Simulation summary

We ran revPBE on a neutral V_{La} center in LaB4C2 [Amm2, #38] (supercell of 28 atoms) and found that its density of states within about 0.4 eV of the Fermi level is 0.064 states/eV per atom.
When MnNi3O4 [P2/m] is calculated with r2SCAN, the density of states within about 0.4 eV of the Fermi level is 0.022 states/eV per atom and the largest spin moment on one atom is 4.051 μB.
We ran TPSS on Mn3Fe3Si2 [P-6m2] and found that its density of states within about 0.4 eV of the Fermi level is 0.928 states/eV per atom, its spin polarisation near the Fermi level is -6.67 % and its largest spin moment on one atom is 1.520 μB.
When Pd3Ir [Pm-3m, #221] is calculated with LDA, the density of states within about 0.4 eV of the Fermi level is 1.368 states/eV per atom and the energy of mixing from Pd and Ir in the Fm-3m structure is 129.8 meV/atom.
When a Fe_{Mn} center in manganese aluminium boride MAB phase (1/10 substitution) is calculated with PBEsol, the density of states within about 0.4 eV of the Fermi level is 0.565 states/eV per atom, the spin polarisation near the Fermi level is 18.72 %, the net spin moment of the cell is 4.765 μB and the largest spin moment on one atom is 1.179 μB.
When Ga substituting for Li (site 2 of 2) in Li4BaNaSi2 [Pmm2] (6.25% Ga) is calculated with PBE (remark: doubtful), the density of states within about 0.4 eV of the Fermi level is 0.275 states/eV per atom.
When cubic Laves phase Zn2Hf is calculated with PBE (remark: doubtful), the density of states within about 0.4 eV of the Fermi level is 0.909 states/eV per atom.
We ran PBE on Cl substituting for N in rock-salt TiN [Fm-3m] (1 in 16) and found that its density of states within about 0.4 eV of the Fermi level is 0.425 states/eV per atom.
When W3Hf3C2N4 [P321, #150] is calculated with r2SCAN, the density of states within about 0.4 eV of the Fermi level is 0.326 states/eV per atom and the energy of mixing from HfWN2 and HfWC2 in the P-6m2 structure is -73.09 meV/atom.
When a free-standing 2D crystal of zirconium(I) chloride is calculated with WC (remark: doubtful), the density of states within about 0.4 eV of the Fermi level is 0.243 states/eV per atom.
Experimentally, Fe3Ge (Pm-3m) has an ordered moment of 2.2 μB (for Fe, by magnetisation measurements). We ran LAK on L12 Fe3Ge and found that its density of states within about 0.4 eV of the Fermi level is 0.378 states/eV per atom, its spin polarisation near the Fermi level is -3.09 % and its largest spin moment on one atom is 2.723 μB.
When elemental manganese [Fm-3m, #225] is calculated with PBE, the density of states within about 0.4 eV of the Fermi level is 1.506 states/eV per atom.